Experimentally, Si (P63/mmc) has a band gap of 1.2 eV (4-layer polytype, optical transmission). When lonsdaleite Si is calculated with HSE06@PBE, the calculated band gap is 0.97 eV.